- RuNiAl4 in R-3m, No. 166, Pd incorporated on the Ru sublattice, on 1 of 4 sublattice sites: PBEsol substitutional energy -1.12 eV
- CuPt-ordered InGaAs2 in R3m, (11-20) surface, 8.4 Å film: PBE+D3(BJ) (remark: doubtful: it includes the strain energy of another functional's geometry) surface energy σ 0.65 J/m2
- (11-20)-oriented Ni2AsBi surface in P-6m2, No. 187, film thickness 5.7 Å: PBE+rVV10L calculated energy band gap 0.00 eV
- Si in P-1, No. 2, neutral Si vacancy (site 4 of 4), 32-atom supercell, elemental reference states: PBEsol E_f 2.56 eV
- hexagonal WSi2 in P6222: PBE E_f -0.27 eV/atom [lab value: WSi2 (I4/mmm): formation enthalpy = -22.4 kcal/mol (298 K)]
- La2CoIn8 in P4/mmm, No. 123, Pb incorporated on the In sublattice (site 3 of 3), 12.5% Pb substitution: LDA electronic DOS in a window of about ±0.4 eV centered on the Fermi energy 0.509 states/eV per atom
- ordered ZnSe0.4Te0.6 in F222, No. 22, I incorporated on the Te sublattice (site 1 of 2), on 1 of 9 sublattice sites: PBE substitutional energy 1.07 eV
- (110)-oriented H4NBr phase IV surface, film thickness 8.4 Å: TPSS ionization potential 5.55 eV
- (110)-oriented vacancy-ordered double perovskite Cs2PbCl6 surface, film thickness 7.7 Å: PBEsol ionization potential 7.29 eV
- (001)-oriented Al4GeO8 surface in C2/m, No. 12, film thickness 7.6 Å: MACE-MPA-0 (machine-learned potential) surface energy σ 1.14 J/m2
- InGa3SeS3 in P3m1: PBE+D3(BJ) average electron effective mass 0.17 m_e
- ordered In0.5Ga0.5S in R3m, No. 160: PBE+D3(BJ) lowest optical phonon frequency at Γ (imaginary shown as negative) 57.34 cm^-1
- (100)-oriented LiCuS2 surface in Pnnm, No. 58, film thickness 11.7 Å: PBEsol calculated direct band gap 0.941 eV
- SrIn2 in Cmcm, No. 63: PBE a-axis length 5.092 angstrom, lattice parameter b 8.820 angstrom, c-axis length 8.130 angstrom
- alpha-SnSe in Pnma, No. 62, two-dimensional (2D) nanosheet, 3-layer: MS2 electron affinity (EA) 3.65 eV [lab value: SnSe (orthorhombic (GeS-type, Pnma)): electron affinity = 4.03 eV ((100) face, photoemission plus optical absorption)]
- HgZnSeTe in P3m1, (11-20) surface, 6.5 Å film: PBEsol ionization potential 5.53 eV
- Zn5S4Se in Cm, neutral S vacancy (site 4 of 4), 30-atom cell: PBEsol average outward displacement of the defect's nearest neighbors -0.241 angstrom, maximum host-atom displacement 0.550 angstrom
- 2H-MoTe2 in P63/mmc, No. 194, neutral Mo-site vacancy, 24-atom simulation cell, Mo-rich chemical potentials: LDA (remark: doubtful: it includes the strain energy of another functional's geometry) E_f 3.05 eV
- PdNiSi in P-62m, (10-10) surface, 16.0 Å film: PBEsol work function Φ 4.65 eV
- Ta in Im-3m, No. 229: PBEsol cell volume per atom 17.7 Å3/atom [lab value: volume = 18.06 Å³/atom (diffraction)]
- (001)-oriented TiSi2-type TiGe2 surface, film thickness 4.4 Å: PBEsol electronic DOS in a window of about ±0.2 eV centered on the Fermi energy 0.690 states/eV per atom
- Y3Sc2Al2N7 in R3m, No. 160, S incorporated on the N sublattice (site 2 of 7), on 1 of 21 sublattice sites: r²SCAN (remark: doubtful) total magnetization of the cell 0.021 μ_B, largest on-site spin moment 0.002 μ_B
- skippenite (Bi2Se2Te) in R-3m, No. 166, neutral Li in an interstitial position, supercell size: 35 atoms: r²SCAN+D3(BJ) maximum host-atom displacement 0.314 angstrom
- MoSTe in R3m, No. 160: PBE+D3(BJ) E_f -0.60 eV/atom
- Y2MgSe4 spinel: PBE polycrystalline shear modulus in the Voigt-Reuss-Hill approximation 19.15 GPa, Young's modulus (Voigt–Reuss–Hill average) 51.16 GPa, elastic stiffness coefficient c11 69.78 GPa, elastic stiffness coefficient c12 43.17 GPa, elastic stiffness coefficient c44 24.44 GPa, Poisson's ratio from the Hill-averaged bulk and shear moduli 0.336
- CuO, slab model of the (101) surface, around 8 Å in thickness: PBE electronic DOS in a window of about ±0.2 eV centered on the Fermi energy 0.714 states/eV per atom
- PdNiSi2 in Pmm2, (110) surface, 9.1 Å film: MACE-MPA-0 (machine-learned potential) surface energy σ 0.89 J/m2
- Mg3Au, slab model of the (0001) surface, t ≈ 8 Å, outermost Mg atoms replaced with Ag: PBEsol work function Φ 4.04 eV
- CsSnICl2 in P4/mmm, No. 123: optB88-vdW cell volume per atom 40.2 Å3/atom
- ordered CsBr0.5Cl0.5 in P4/mmm, No. 123: PBEsol cell volume per atom 36.1 Å3/atom
- (110)-oriented fct FePt surface, film thickness 7.6 Å: PBEsol work function Φ 5.08 eV
- Mg2Ge, (111) film, about 11 Å thick, with Be for the outermost Mg: PBE0@PBE calculated energy band gap 1.40 eV